First-principles data

LDA run on RuNiAl2 (P4/mmm) finished: lowest optical phonon at the zone centre (negative if imaginary) = 168.6 cm⁻¹
PBE run on ScVGe4 (F222), -1% biaxial strain parallel to (010) finished: volume = 16 Å³/atom
vdW-DF-cx run on HfSiO4 (Cmmm) finished: volume = 10 Å³/atom; vs experiment: HfSiO4 (I41/amd): volume = 10.73 Å³/atom (diffraction)
revPBE+D3(BJ) run on Sb2Te3, ultrathin sheet, biaxially strained in plane by +1% finished: electron affinity = 4.1 eV